Within DFT (LDA), a sheet of Sb2S3 (+4.8% uniaxial strain along a shortest lattice vector) is found to have a calculated direct band gap of 0.852 eV.
ordered Hf0.5Ti0.5O2 (P2/c) (+0.8% biaxial strain in the (001) plane) was studied in WC, where its calculated direct band gap equals 3.093 eV.
GeSi3 (P3m1) (-1.5% biaxial strain in the (0001) plane) was studied in DFT (r2SCAN), where its calculated direct band gap equals 1.239 eV.
Within DFT (PBE), 2H-AuAlO2 (P63/mmc) (+0.5% biaxial strain in the (0001) plane) is found to have a calculated direct band gap of 1.988 eV.
Within LDA (VWN), ZnSnO2 (P4mm) is found to have a calculated direct band gap of 1.790 eV.
ordered W0.5Mo0.5Te2 (P-6m2) (-1.5% biaxial strain in the (0001) plane) was studied in HSE06@PBE, where its calculated direct band gap equals 1.607 eV.
Within PBE0@PBE, Ba2HgB2O6 (R-3m) (at 7.5 GPa) is found to have a calculated direct band gap of 4.255 eV.
LaYAl2O6 (I-42m) (+2.4% biaxial strain in the (001) plane, other dimensions held) was studied in HSE06@PBE, where its calculated direct band gap equals 5.547 eV.
Sr2GaSbO6 (Fm-3m) was studied in HSE06@PBE, where its calculated direct band gap equals 2.805 eV.
GaAl2As3 (P3m1) (+1.2% biaxial strain in the (0001) plane) was studied in hybrid DFT (HSE06), where its calculated direct band gap equals 1.701 eV.
Within hybrid DFT (HSE06), antifluorite Li2O is found to have a calculated direct band gap of 7.115 eV.
WMoS4 (P-6m2) was studied in PBE+rVV10L, where its calculated direct band gap equals 1.505 eV. Experiment gives Mo0.5W0.5S2 (alloy, P63/mmc) a smallest direct gap of 1.86 eV (300 K, A exciton transition energy, exciton binding not added).
Ba2PbTiO6 (P4mm) was studied in DFT (r2SCAN), where its calculated direct band gap equals 1.952 eV.
HgZnSSe (P3m1) was studied in DFT (PBEsol), where its calculated direct band gap equals 0.209 eV.
Within HSEsol, Al2Ga4P3As3 (P1) (-3% uniaxial strain along [010], other dimensions held) is found to have a calculated direct band gap of 2.210 eV.
Cd2SnZnO4 (Pmm2) (-1.5% uniaxial strain along [001], other dimensions held) was studied in PBE+D3, where its calculated direct band gap equals 1.575 eV.
Within GW (G₀W₀@PBE), CuAu-I Al0.5Ga0.5As (-1% uniaxial strain along [100]) is found to have a calculated direct band gap of 1.939 eV.
Within DFT (LDA), ordered GaTe0.5Se0.5 (P3m1) (-1.2% biaxial strain in the (0001) plane) is found to have a calculated direct band gap of 0.247 eV. When GaTe0.5Se0.5 (alloy, monoclinic, C2/m) is measured, the band gap is 1.8 eV (nanostructure, photoluminescence).
A two-dimensional structure of SnO was studied in WC, where its calculated direct band gap equals 3.218 eV.
Within DFT (PBE), ordered Ga0.4Al0.6Sb (I-4m2) (at 6 GPa) is found to have a calculated direct band gap of 0.817 eV.
Within HSE03, ordered SbCl1.5Br1.5 (Pm) is found to have a calculated direct band gap of 3.505 eV.
CuAu-ordered In0.5Ga0.5P (P-4m2) (+1.5% uniaxial strain along [110]) was studied in GW (G₀W₀@PBE), where its calculated direct band gap equals 1.616 eV. As measured, unstrained In0.5Ga0.5P (alloy, F-43m) has a band gap of 1.9 eV (295 K).
Within HSE06@PBE, Mg2CdCaSe4 (Cm) is found to have a calculated direct band gap of 2.808 eV.
O3-NaCoO2 (R-3m) was studied in DFT (PBEsol), where its calculated direct band gap equals 0.925 eV.